compound	symmetry	case	functional	remark	result	measured
Al3NPAs	P3m1, no. 156	-	DFT (PBE)	-	cell parameter a 3.688 angstrom; c lattice constant 9.158 angstrom; crystallographic density Dx 3.092 g/cm^3; average distance from each atom to its closest neighbor 2.163 angstrom	-
K3Li3Bi2	P-6m2, no. 187	-	DFT (r2SCAN)	-	E_f -0.40 eV atom⁻¹	-
HfZrN2	P4/mmm	-	DFT (PBEsol)	without LO-TO splitting	highest-frequency Γ mode without LO–TO splitting 521 cm^-1	-
Al6P5As	R3	-	SevenNet-0 (machine-learned potential)	-	bulk modulus K 86 GPa	-
CrPtS4	P2/m	+0.75% uniaxial strain along [001]	DFT (PBE)	-	electronic density of states near the Fermi level (within about 0.2 eV) 0.422 states/eV per atom; degree of spin polarisation around EF 31.37 %; maximum atom-resolved spin moment 2.934 μB	-
CuGaW2O8	P2, no. 3	-2.4% uniaxial strain along [001]	DFT (PBEsol)	-	average volume per atom 10.6 Å³ per atom	-
wurtzite CdO	-	-	PBEsol+U	without LO-TO splitting	highest-frequency Γ mode without LO–TO splitting 435 cm^-1	CdO (rocksalt, Fm-3m): highest zone-centre phonon = 262 cm⁻¹ (infrared measurements)
SnSi2O6	C2/c, no. 15	-0.5% biaxial strain in the (100) plane	DFT (PBEsol)	-	cell parameter a 9.753 angstrom; cell parameter along the b axis 8.897 angstrom; c lattice constant 5.351 angstrom; crystallographic density Dx 4.109 g/cm^3; average distance from each atom to its closest neighbor 1.667 angstrom; minimum first-shell distance around O 1.607 angstrom	-
B2AsSb	P3m1, no. 156	-	WC	-	average volume per atom 16.1 Å³ per atom	-
MoNi2P12	C2/c, no. 15	-	DFT (PBE)	-	cell parameter a 16.55 angstrom; cell parameter along the b axis 5.740 angstrom; c lattice constant 10.47 angstrom; lattice parameter β (conventional cell) 115.9 degrees	-
MgSnSi2O7	C2, no. 5	-	DFT (PBE)	-	crystallographic density Dx 4.043 g/cm^3; average distance from each atom to its closest neighbor 1.716 angstrom; cell parameter a 6.562 angstrom; cell parameter along the b axis 8.477 angstrom; c lattice constant 4.727 angstrom; lattice parameter β (conventional cell) 103.6 degrees	-
Cr4Co8Ga3Al	R-3m, no. 166	-	DFT (PBE)	-	E_f -0.14 eV atom⁻¹	-